Calculated properties

crystal; space group; system; measured; functional; remark; result
tetragonal AgI; P4/nmm; -; AgI (P63mc): highest zone-centre phonon = 112 cm⁻¹ (nanostructure, Raman scattering); PBE+D3(BJ); without LO-TO splitting; maximum zone-center phonon frequency (no LO-TO splitting) 124 1/cm
NbTaSb2; P1; P1 ordered phase; -; PET-OMat-S+D3(BJ) (machine-learned potential); -; "Hill shear modulus 65.32 GPa; aggregate Young's modulus Y (VRH) 170.0 GPa; max. Γ phonon freq. (computed cell) 260.5 1/cm; total-energy difference E − E(ordered Pc) -0.261 meV/atom; ν (Hill average) 0.301; polycrystalline longitudinal elastic wave velocity v_l 4.713 km/s"
wurtzite BP; P63mc; +0.5% biaxial strain in the (0001) plane; unstrained BP (zinc blende, F-43m): highest zone-centre phonon = 794 cm⁻¹ (300 K, Raman scattering); PET-OMat-S (machine-learned potential); without LO-TO splitting; maximum zone-center phonon frequency (no LO-TO splitting) 791 1/cm
zinc-blende ZrC; -; -; -; r2SCAN+rVV10; -; theoretical smallest direct gap 0.767 eV
MoP; P-6m2; +1.6% strain applied along the [0001] axis; unstrained MoP (P-6m2): band gap = 0 eV (a metal, no gap); revPBE; -; theoretical band-gap energy 0.00 eV
In2GaSb3; P3m1; -; -; r²SCAN; -; bulk modulus B 45 GPa
Ga5AlN6; Cm; +2.4% biaxial strain in the (001) plane; -; PET-OMAD-S (machine-learned potential); -; atomic volume 11.6 Å³ per atom
FeAu2ScO4; C2/m; (001)-plane biaxial strain: -1%; -; PBE; -; "maximum atom-resolved spin moment 3.804 Bohr magnetons; E_strain 1.975 meV/atom; half-trace of the in-plane stress tensor (compression negative) -2.079 GPa"
alpha-B; -; -0.75% strain applied along the [1-100] axis; -; CHGNet 0.3.0 (machine-learned potential); without LO-TO splitting; maximum zone-center phonon frequency (no LO-TO splitting) 1009 1/cm
Ga2SeS; P-6m2; at 2 GPa; -; PBE+D3(BJ); -; change in cell volume -5.103 %
SnCuO2; P4mm; -; -; PBE+D3(BJ); -; ΔH_f -0.82 eV atom⁻¹
In2GaAl2Sb5; R3m; -; -; PBE; -; "cell length a 4.517 Å; c-axis lattice parameter 55.41 Å; calculated density 4.896 g cm⁻³; average distance from each atom to its closest neighbor 2.728 Å; shortest Ga nearest-neighbour distance 2.691 Å; distance from Ga to its farthest first-shell neighbor 2.741 Å"